First-principles data

Within r2SCAN, orthorhombic Ca2RuPdZn (space group Imm2, #44) is found to have a DOS near E_F (about ±0.2 eV) of 0.520 states/eV per atom.
Within HSE06, L10 NiFe (space group P4/mmm, #123) (+2.25% [100]/[001] shear strain) is found to have a DOS near E_F (about ±0.2 eV) of 0.370 states/eV per atom, a spin polarisation in the vicinity of the Fermi level of -48.74 % and a maximum spin magnetic moment on a single atom of 3.036 μ_B. In the lab, unstrained Fe0.5Ni0.5 (alloy, Fm-3m) shows an ordered moment of 2.6 μB (for Fe, neutron diffraction and magnetometry).
Within LDA, trigonal NbW3S7Se (space group P3m1, #156) ((0001)-plane biaxial strain: +1.5%) is found to have a calculated energy gap of 0.0 eV.
Within LAK, tetragonal TaRu (pressure: 12 GPa) is found to have an average volume per atom of 16 Å³/atom. Experiment gives TaRu (P4/mmm) at ambient pressure a volume of 15.79 Å³/atom (diffraction).